PET-OMAD-S (machine-learned potential) predicts that rhombohedral Ga6O [R-3m, No. 166] has a cell volume per atom of 20.5 Å³ per atom.
DFT-r2SCAN predicts that hexagonal Zr3O [P6_322, No. 182] (biaxially strained by +3% in the (11-20) plane) has a cell volume per atom of 18.4 Å³ per atom. Measurements on unstrained Zr3O (R-3c) find a volume of 17.83 Å³/atom (diffraction).